Cu4Sc3Ge2Si2 (space group Immm, no. 71) was studied in DFT (r2SCAN), where its V/N equals 15.2 A^3/atom.

BiSn3Ti12 (space group Pmmm, no. 47) was studied in DFT (r2SCAN), where its V/N equals 18.4 A^3/atom.

Within r2SCAN+rVV10, Sm2PmRb3S6 (space group C2/m, no. 12) is found to have a V/N of 28.3 A^3/atom.

Within r2SCAN+rVV10, C6H4O2NBr (space group P-1, no. 2) is found to have a V/N of 11.3 A^3/atom. In experiments on C6H4O2NBr (P-1), the volume is 11.70 Å³/atom (100 K, diffraction).

FeCaC (space group P4/nmm, no. 129) was studied in r2SCAN+rVV10, where its V/N equals 16.0 A^3/atom.

Pt6FeLi (space group Fm-3m, no. 225) was studied in DFT (r2SCAN), where its V/N equals 14.4 A^3/atom.

Within DFT (r2SCAN), Sn2ScY3 (space group Ibam, no. 72) is found to have a V/N of 27.8 A^3/atom.

Within DFT (r2SCAN), Ba2Pd4BiAs3 (space group P-4m2) is found to have a V/N of 22.4 A^3/atom.